With SevenNet-l3i5 (machine-learned potential), we obtain for ordered In0.6Ga0.4As [R3m, rhombohedral] ((0001)-plane biaxial strain: +3%) a volume of 28.4 Å³/atom.
With HISS+SOC, we obtain for V3N2 [R-3c] a volume of 9.4 Å³/atom.
Calculations on CsAgH2I4 [I422, tetragonal] with HSE06 yield a volume of 35.5 Å³/atom.
With r²SCAN, we obtain for Rb4HClBr2 [P2/m] (-2% uniaxial strain along [001]) a volume of 36.8 Å³/atom.
With LDA, we obtain for RbSc2F7 [Cmmm, orthorhombic] a volume of 13.5 Å³/atom.
Calculations on HfPt3S3Se5 [Pm] with rVV10 yield a volume of 22.3 Å³/atom.
With OFR2, we obtain for Pd3Mg2In [P-3m1] a volume of 16.0 Å³/atom.
With r²SCAN, we obtain for ordered Hf0.5Ti0.5GeO4 [Cmm2, orthorhombic] a volume of 10.4 Å³/atom.
When PtTe (P63/mmc) is measured, the volume is 19.93 Å³/atom (diffraction). With CHGNet 0.3.0 (machine-learned potential), we obtain for PtTe [P63/mmc, hexagonal] a volume of 22.3 Å³/atom.
With PBEsol, we obtain for K2SrSnTe4 [I-42m] a volume of 35.0 Å³/atom.
Calculations on V5Mo2 [I4/mmm, tetragonal] with HSE06 yield a volume of 13.6 Å³/atom.
With rev-vdW-DF2, we obtain for H3SI [R3m, rhombohedral] a volume of 17.9 Å³/atom.
Experiment gives MoAl5 (R-3c) a volume of 15.47 Å³/atom (diffraction). With LDA, we obtain for MoAl5 [P-62m, hexagonal] a volume of 15.0 Å³/atom.
Calculations on Hf2CSe [R3m, rhombohedral] with r²SCAN yield a volume of 15.8 Å³/atom.
Calculations on YRuCu [Imma, orthorhombic] ((001)-plane biaxial strain: +2%) with HISS yield a volume of 17.4 Å³/atom.
With r²SCAN, we obtain for Al7P2As3Bi2 [R3m, rhombohedral] a volume of 24.5 Å³/atom.
With HISS+SOC, we obtain for BaPbSO6 [P312] a volume of 14.2 Å³/atom.
With mBEEF, we obtain for Pb2TiNbO6 [P4/mmm, tetragonal] a volume of 12.8 Å³/atom.
Calculations on AgHg2InSe4 [I-42m, tetragonal] ((001)-plane biaxial strain: -3%) with rev-vdW-DF2 yield a volume of 29.3 Å³/atom.
Calculations on ordered ZnSe0.5Te0.5 [P-4m2, tetragonal] with mBEEF yield a volume of 26.1 Å³/atom.
Calculations on SrMgPdGe2 [I-4m2, tetragonal] with r²SCAN yield a volume of 20.8 Å³/atom.
Experimentally, ZrO2 (P42/nmc) has a volume of 11.13 Å³/atom (diffraction). With PET-MAD-S 1.6+D3(BJ) (machine-learned potential), we obtain for tetragonal ZrO2 a volume of 11.2 Å³/atom.
Calculations on W2InGaO8 [Imm2] with HISS yield a volume of 11.1 Å³/atom.
With PBEsol, we obtain for zinc-blende MgSe a volume of 26.2 Å³/atom.
With r²SCAN, we obtain for V5Si [Cmmm] (at 3 GPa) a volume of 12.8 Å³/atom.
Calculations on Nb2Pd3 [Immm, orthorhombic] (uniaxial [010] strain of +1.5%) with MACE-MPA-0 (machine-learned potential) yield a volume of 16.2 Å³/atom.
Calculations on HfTaNbC2 [Imm2, orthorhombic] ((001)-plane biaxial strain: +1%) with HSE06 yield a volume of 13.9 Å³/atom.
With WC, we obtain for BeZn3Te4 [I-42m, tetragonal] ((001)-plane biaxial strain: +1%) a volume of 26.4 Å³/atom.
Calculations on Cs4AgI3 [Cmmm, orthorhombic] (at 8 GPa) with HSE06 yield a volume of 38.3 Å³/atom.
Calculations on Cs4AuHCl2 [P2/m, monoclinic] (uniaxial [010] strain of +0.5%) with PBEsol yield a volume of 40.3 Å³/atom.
Calculations on Ti4RhPd [P4/mmm, tetragonal] ((001)-plane biaxial strain: -2%) with PET-OMat-S (machine-learned potential) yield a volume of 15.7 Å³/atom.
With r2SCAN+SOC, we obtain for ordered Cd0.25Zn0.75Se0.25S0.75 [Amm2, orthorhombic] a volume of 21.7 Å³/atom.